Calculated properties

Task: estimate the CAM-B3LYP result for famatinite-type In3GaAs4 in I-42m.
Answer: computed E_g^dir 2.562 eV
As measured, In0.75Ga0.25As (alloy, F-43m) has a band gap of 0.57 eV (12 K, band-to-band photoluminescence peak).

Q: What does QSGW give for Sc2PbZrO6 in R3?
A: The computed E_g^dir is 5.327 eV and the median ħω of optical transitions is 9.228 eV.